Q: What does r2SCAN meta-GGA give for CaYThSb3 in Imm2?
A: The computed energy gap is 0.00 eV.

Q: What does HSE06 hybrid DFT give for cubic Sc3AsS3 in Pm-3m, no. 221?
A: The computed energy gap is 0.46 eV.

Q: What does HSE06 hybrid DFT give for As2O5 in P212121?
A: The computed energy gap is 3.94 eV.

Task: estimate the HSE06 hybrid DFT result for triclinic Cs6RbSiAs7S15 in P1, no. 1.
Answer: computed energy gap 2.51 eV

Task: estimate the HSE06 hybrid DFT result for tetragonal TlInSe2 in I4/mcm.
Answer: computed energy gap 1.11 eV
In the lab, TlInSe2 (I4/mcm) shows a band gap of 1.12 eV (thermal gap from electrical transport).

Q: What does r2SCAN meta-GGA give for PbTa7O19 in P2?
A: The computed energy gap is 1.20 eV.

Q: What does r2SCAN meta-GGA give for CaLaCu4 in Imm2?
A: The computed energy gap is 0.00 eV.

Task: estimate the r2SCAN meta-GGA result for tetragonal CaGd2O3 in I4/mmm, no. 139.
Answer: computed energy gap 0.00 eV

Q: What does r2SCAN meta-GGA give for tetragonal Pb15MoO16 in I4mm, no. 107?
A: The computed energy gap is 0.44 eV.

Task: estimate the r2SCAN meta-GGA result for trigonal K2Zr4O3N3 in P-3m1, no. 164.
Answer: computed energy gap 0.00 eV

Q: What does r2SCAN meta-GGA give for hexagonal InAlO3 in P6_3/mmc, no. 194?
A: The computed energy gap is 3.04 eV.

Q: What does r2SCAN+rVV10 give for cubic Mg4N2S in Fd-3m, no. 227?
A: The computed energy gap is 2.78 eV.

Task: estimate the evGW0 result for monoclinic LiMg14InSeS15 in P2/m, no. 10.
Answer: computed energy gap 3.66 eV

Q: What does r2SCAN+rVV10 give for K3Hg6Cd2VS12 in I222?
A: The computed energy gap is 0.20 eV.

Q: What does HSE06 hybrid DFT give for Na2MoO4 in Fd-3m?
A: The computed energy gap is 5.99 eV.
Experiment gives it an optical gap of 4.57 eV (absorption edge from [F(R)hv]^2 plot, UV-Vis diffuse reflectance).

Task: estimate the HSE06 hybrid DFT result for 2H-vanadium ditelluride in P6_3/mmc, no. 194.
Answer: computed energy gap 0.00 eV